{"compound": "CuTl₂PbN₆O₁₂", "space_group": "Fmmm, orthorhombic", "system": "neutral copper-on-thallium antisite defect, 44-atom cell, from the pure elements", "method": "GGA-PBEsol", "formation energy [eV]": 1.83}
{"compound": "(100)-oriented ordered Mg₀.₄Cd₀.₆Te surface", "space_group": "C2, monoclinic", "system": "15.3 Å film", "method": "HSE03", "calculated smallest direct gap [eV]": 1.593, "measured": "Mg0.4Cd0.6Te (alloy, F-43m): band gap = 2.35 eV (film, 5 K)"}
{"compound": "LaNiSiN", "space_group": "P4/nmm, tetragonal", "method": "DFT-LDA", "density of states within about 0.2 eV of the Fermi level [states/eV per atom]": 0.479}
{"compound": "Cu₂GaAlSe₄", "space_group": "I4̄2m, tetragonal", "method": "r²SCAN+D3(BJ)-ATM", "calculated widest gap near the Fermi level [eV]": 0.676, "calculated gap between filled and empty levels [eV]": 0.676, "measured": "CuAl0.5Ga0.5Se2 (alloy): band gap = 2.21 eV (single crystal, 10 K, from A exciton series, wavelength-modulated reflectivity)"}
{"compound": "CrZrCN", "space_group": "R3m", "method": "PET-OMat-S (machine-learned potential)", "remark": "not the ground state", "shear modulus (Hill average) [GPa]": 134.0, "Young's modulus (Hill average) [GPa]": 337.2, "elastic constant C11 [GPa]": 427.4, "elastic constant C12 [GPa]": 150.3, "elastic constant C13 [GPa]": 143.0, "elastic constant C33 [GPa]": 367.9}
{"compound": "CaCuBi", "space_group": "P4/nmm", "method": "HSE06 hybrid DFT", "remark": "doubtful: it includes the strain energy of another functional's geometry", "formation energy [eV per atom]": -0.59}
{"compound": "(112̄0)-oriented Ga₂AlBAs₄ surface", "space_group": "R3m, rhombohedral", "system": "3.9 Å film", "method": "HSE06 hybrid DFT", "electron affinity [eV]": 3.58}
{"compound": "BaMgAg", "space_group": "Pnma", "system": "(001) surface, 17.9 Å film", "method": "HSE06 hybrid DFT", "remark": "doubtful", "density of states within about 0.2 eV of the Fermi level [states/eV per atom]": 0.615}
{"compound": "(100)-oriented anti-Ruddlesden-Popper Na₄OI₂ surface", "system": "11.6 Å film", "method": "optB86b-vdW", "ionization energy [eV]": 4.56}
{"compound": "(110)-oriented TiTaMoAl surface", "space_group": "P4mm, tetragonal", "system": "11.5 Å film", "method": "rev-vdW-DF2", "density of states within about 0.2 eV of the Fermi level [states/eV per atom]": 0.778}
{"compound": "MgPd₁₄In", "space_group": "P4/mmm, tetragonal", "system": "neutral missing palladium atom (site 2 of 5), 32-atom cell, from the pure elements", "method": "HSE06 hybrid DFT", "remark": "doubtful: it includes the strain energy of another functional's geometry", "formation energy [eV]": 1.31}
{"compound": "ZnCdHg₆S₄Te₂Se₂", "space_group": "Cm, monoclinic", "method": "N12", "formation energy [eV per atom]": -0.20}
{"compound": "Ti2NbAl3", "space_group": "P-3m1", "system": "(11-20) surface, 6.8 Å film", "method": "GGA-PBEsol", "density of states within about 0.2 eV of the Fermi level [states/eV per atom]": 1.001}
{"compound": "(112̄0)-oriented Al₂B₂P₃Sb surface", "space_group": "R3m, rhombohedral", "system": "7.3 Å film", "method": "r2SCAN meta-GGA", "calculated smallest direct gap [eV]": 1.075}
{"compound": "YWN₃", "space_group": "R3c, rhombohedral", "system": "neutral missing yttrium atom, 40-atom cell, from the pure elements", "method": "r2SCAN meta-GGA", "formation energy [eV]": 10.12}
{"compound": "L12 VIr₃", "method": "r2SCAN meta-GGA", "volume [Å³ per atom]": 13.8, "measured": "volume = 13.83 Å³/atom (diffraction)"}
{"compound": "MgV₂O₄", "space_group": "Imma, orthorhombic", "system": "magnesium-site aluminum, 1 in 4", "method": "BEEF-vdW", "density of states within about 0.4 eV of the Fermi level [states/eV per atom]": 0.361, "spin polarisation near the Fermi level [%]": 97.07, "net spin moment of the cell [μB]": 17, "largest spin moment on one atom [μB]": 2.095}
{"compound": "La₂ZnCrO₆", "space_group": "R3̄, rhombohedral", "method": "PBEsol+SOC", "largest spin moment on one atom [μB]": 1.884, "largest orbital moment on one atom, in size [μB]": 0.061}
{"compound": "InSnBi", "space_group": "P3m1, trigonal", "system": "neutral tin-on-bismuth antisite defect, 27-atom cell", "method": "GGA-PBEsol", "mean outward shift of the defect site's first shell of neighbours [Å]": -0.021, "largest shift of a host atom [Å]": 0.036}
{"compound": "YFeGe2", "space_group": "R-3m", "method": "r2SCAN meta-GGA", "remark": "not the ground state; doubtful", "shear modulus (Hill average) [GPa]": 34.30, "Young's modulus (Hill average) [GPa]": 91.72, "elastic constant C11 [GPa]": 189.3, "elastic constant C12 [GPa]": 81.89, "elastic constant C13 [GPa]": 55.47, "elastic constant C33 [GPa]": 115.9}
{"compound": "RbLiAg₂Br₄", "space_group": "I222, orthorhombic", "system": "neutral silver-on-rubidium antisite defect, 32-atom cell, from the pure elements", "method": "r2SCAN meta-GGA", "formation energy [eV]": 3.95}
{"compound": "(010)-oriented TiAl surface", "space_group": "Pmma, orthorhombic", "system": "17.4 Å film", "method": "r²SCAN+D3(BJ)-ATM", "surface energy [J/m²]": 1.86}
{"compound": "HgSnSe", "space_group": "P3m1", "system": "(11-20) surface, 8.3 Å film", "method": "DFT-LDA", "remark": "doubtful: it includes the strain energy of another functional's geometry", "surface energy [J/m²]": 0.55}
{"compound": "CdSnGeO₅", "space_group": "C2/c, monoclinic", "system": "neutral missing tin atom, 32-atom cell, from the pure elements", "method": "HSE06 hybrid DFT", "remark": "doubtful: it includes the strain energy of another functional's geometry", "formation energy [eV]": 12.40}
{"compound": "CuHg₂BSe₄", "space_group": "I4̄, tetragonal", "system": "boron-site zinc, 1 in 5", "method": "HSE06 hybrid DFT", "substitution energy [eV]": -0.64}
{"compound": "MoRh2", "space_group": "Pnma", "system": "(001) surface, 16.4 Å film", "method": "HISS", "calculated band gap [eV]": 0.00, "measured": "bulk MoRh2 (ε, hexagonal, P63/mmc): band gap = 0 eV (a metal, no gap)"}
{"compound": "HfVCo4", "space_group": "F-43m", "system": "neutral Hf vacancy, 24-atom cell, from the pure elements", "method": "optB86b-vdW", "remark": "doubtful: it includes the strain energy of another functional's geometry", "formation energy [eV]": 3.14}
{"compound": "Ga₃Al₂PAs₄", "space_group": "Cm, monoclinic", "method": "HISS+SOC", "calculated band gap [eV]": 2.23}
{"compound": "MgZrSb", "space_group": "P4/nmm", "method": "GGA-PBEsol", "remark": "without LO-TO splitting", "highest zone-center phonon [cm⁻¹]": 253}
{"compound": "W2Si3Ge", "space_group": "Amm2", "method": "TASK", "density of states within about 0.4 eV of the Fermi level [states/eV per atom]": 0.290}
{"compound": "Na₂MnSiSe₄", "space_group": "P4̄, tetragonal", "system": "neutral missing silicon atom, 32-atom cell", "method": "GW (G₀W₀@r²SCAN)", "calculated widest gap near the Fermi level [eV]": 1.707}
{"compound": "Ta₃Ni", "space_group": "Pm3̄n, cubic", "system": "tantalum-site scandium, 1 in 24", "method": "rVV10", "density of states within about 0.4 eV of the Fermi level [states/eV per atom]": 0.912}